DFT results

Calculations on InB4PSbAs3 (P1) with DFT-PBEsol yield a K_0 of 111 GPa.
Calculations on Sc4PSe3 (Pm-3m) (+2% biaxial strain in the (111) plane, other dimensions held) with WC yield a calculated energy band gap of 0.00 eV.
With TM, we obtain for CdBe3S3Se (Pmm2) (+3% uniaxial deformation along [100]) a calculated energy band gap of 2.59 eV.
With vdW-DF, we obtain for PdCo3Si4 (R3) (remark: doubtful: it includes the strain energy of another functional's geometry) an E_form of -0.20 eV per atom.
Calculations on BaSr7Si16 (Pm) with DFT-r2SCAN (remark: doubtful) yield a mean electronic dielectric constant ε_∞ of 11.53 and a zero-frequency electronic refractive index (directional average) of 3.396.
Measurements on unstrained Si (Fd-3m) find a volume of 20.02 Å³/atom (298 K, diffraction). Calculations on hexagonal diamond silicon (P63/mmc) (-1% (11-20) biaxial strain) with PET-OMAD-S (machine-learned potential) yield a V/N of 19.8 Å³/atom.
Calculations on Mg2CoSn (P63/mmc) with SevenNet-0 (machine-learned potential) yield a K_0 of 90 GPa.
With DFT-HSE06, we obtain for CaTi2S5 (C2) an E_form of -1.49 eV per atom.